Task: estimate the PET-OMat-S+D3(BJ) (machine-learned potential) result for HgMg₃S₂Te₂ (space group P3m1, no. 156).
Answer: mean atomic volume 27.8 Å3/atom

Q: What does PET-OMat-S (machine-learned potential) give for Hf2P2S (space group P-3m1)?
A: The mean atomic volume is 18.7 Å3/atom.

Q: What does DFT-LDA give for SbI3Cl2F6 (space group P-1)?
A: The mean atomic volume is 20.5 Å3/atom.

In the lab, PtSn4 (Ccce) shows a volume of 23.39 Å³/atom (diffraction).
Q: What does PET-MAD-S 1.6 (machine-learned potential) give for PtSn₄ intermetallic (space group Ccce, no. 68)?
A: The mean atomic volume is 24.0 Å3/atom.

Task: estimate the PET-MAD-S 1.6 (machine-learned potential) result for Cd₂HgSeTe₂ (space group Imm2, no. 44).
Answer: mean atomic volume 33.2 Å3/atom

Q: What does DFT (PBE) give for Cu2HgSiSe4 (space group C2)?
A: The mean atomic volume is 23.5 Å3/atom.

Task: estimate the DFT (PBEsol) result for AlInO₃ (aluminum indium oxide) (space group R3c, no. 161).
Answer: mean atomic volume 10.2 Å3/atom

Q: What does SevenNet-l3i5 (machine-learned potential) give for Cd₄SO₃ (space group P4̄3m, no. 215)?
A: The mean atomic volume is 19.0 Å3/atom.